Computed values

HSE06@PBE predicts that ordered W0.25Mo0.75S2 (#25) ((010)-plane biaxial strain: -0.75%) has a computed VBM–CBM gap of 1.40 eV.

MACE-MPA-0 (machine-learned potential) predicts that AsBrZn2 (#166) has a lowest Γ-point phonon frequency excluding acoustic modes (imaginary reported as negative) of -64.75 cm⁻¹.

GGA-PBEsol gives rutile nickel(II) fluoride (#136) (+1.6% equibiaxial strain in (001), other strain components zero) an average nearest-neighbor distance ⟨dNN⟩ of 2.007 angstrom, a shortest F nearest-neighbour distance of 2.007 angstrom and a distance from F to its farthest first-shell neighbor of 2.017 angstrom.

GGA-PBEsol predicts that a two-dimensional (2D) nanosheet of BrGe2P (biaxial strain ε∥ = -1%) (remark: without LO-TO splitting) has a highest Γ-point phonon frequency of 374 cm⁻¹.

PBE+U predicts that EuNaSn (#186) has a formation energy per atom of -0.34 eV atom⁻¹.

GGA-PBEsol predicts that Zn2SSe (Cm) has a CBM effective mass of 0.13 m_e.

GGA-PBEsol predicts that CeCo2LaSi2 (#99) ((001)-plane biaxial strain: +0.5%) (remark: doubtful) has a N(E) within ~0.2 eV of EF of 1.274 states/eV per atom and a spin polarization ratio near the Fermi energy of 72.14 %.

GGA-PBE gives Rh3Cu3Al2 (R-3m) an atomic volume of 13.6 Å^3/atom.

PET-OMAD-S (machine-learned potential) predicts that Cd4SSe2Te (P3m1) has a lowest Γ-point phonon frequency excluding acoustic modes (imaginary reported as negative) of 25.82 cm⁻¹.

SevenNet-0 (machine-learned potential) predicts that MoN3Ti2 (#164) has an incompressibility of 291 GPa.

MACE-MPA-0 (machine-learned potential) gives O6Pb2SnTi (#25) a lowest Γ-point phonon frequency excluding acoustic modes (imaginary reported as negative) of -40.90 cm⁻¹.

GGA-PBEsol predicts that SiO2 (silicon dioxide) (#9) (uniaxial strain ∥ [010]: -3.6%, transverse dimensions constant) has an elastic strain energy of 4.328 meV per atom and a uniaxial stress σ (positive in tension) of -2.185 GPa.

GGA-PBEsol gives GaO3Y (#155) (R32 atomic arrangement with 57% mixed pairs) a formation energy per atom of -2.65 eV atom⁻¹.

PET-OMat-S+D3(BJ) (machine-learned potential) gives InN (indium(III) nitride) (under +1.2% shear between [0001] and [1-100]) a lowest Γ-point phonon frequency excluding acoustic modes (imaginary reported as negative) of 87.72 cm⁻¹.

GGA-PBE predicts that Y2O3 (yttria) (#167) (lattice fixed to that of In2O3) has a lowest Γ-point phonon frequency excluding acoustic modes (imaginary reported as negative) of 160.3 cm⁻¹ and a relative permittivity εr (electronic contribution, averaged over directions) of 4.196. In the lab, unstrained Y2O3 (Ia-3) shows an electronic permittivity of 3.64.

TPSS predicts that CrSb2 (chromium diantimonide) (#58) (lattice fixed to that of NiSb2) has a magnetization M of 0.90 μ_B/atom. Measurements on unstrained CrSb2 (I4/mcm) find a saturation moment per atom of 0.4 μB (saturation moment).

r2SCAN meta-GGA gives MnNi3Al2 (P4/mmm) (-0.75% uniaxial strain along [100]) a N(E) within ~0.2 eV of EF of 0.488 states/eV per atom, a spin polarization ratio near the Fermi energy of -27.73 % and a maximum spin magnetic moment on a single atom of 3.749 μ_B.

GGA-PBEsol predicts that ordered Al0.75In0.25P (#215) (uniaxial strain ε = -0.5% along [001]) (remark: without LO-TO splitting) has a highest Γ-point phonon frequency of 425 cm⁻¹.

GGA-PBEsol gives BrI2PbRb (#47) (at 6 gigapascals) a hole conductivity effective mass (directional harmonic mean) of 0.210 m_e.

PET-OMat-S (machine-learned potential) gives CoNi6Pt (#225) (remark: without LO-TO splitting) a highest Γ-point phonon frequency of 292 cm⁻¹.

PW91 gives Ge2Sc2Te5 (#164) a hole conductivity effective mass (directional harmonic mean) of 0.652 m_e.

AM05 gives CaAu2Cd (Fm-3m) (on the lattice of CaPd2Cd) a computed VBM–CBM gap of 0.00 eV.

GGA-PBEsol predicts that a two-dimensional (2D) nanosheet of S3SeTiW (remark: doubtful) has a work function of 6.02 eV.

AM05 predicts that rock-salt PbSe (Fm-3m) has an incompressibility of 51 GPa. Experimentally, it has a bulk modulus of 54.1 GPa (298 K).